hexagonal Co$_6$Ge$_3$MgSi$_3$ (P-6m2) by PET-OMat-S (machine-learned potential) => volume 12.5 Å³/atom
cubic AlCr$_4$CuS$_8$ (F-43m), external pressure of 8 GPa by GGA-PBE => volume 16.4 Å³/atom
wurtzite aluminum nitride (P6$_3$mc), ε$_{biax}$ = -0.8% in the (0001) plane by DFT-LDA => volume 10.2 Å³/atom [measured: unstrained AlN (P63mc): volume 10.43 Å³/atom (diffraction)]
monoclinic ordered Sn$_{0.125}$Ge$_{0.875}$Te (Cm) by rVV10 => volume 30.0 Å³/atom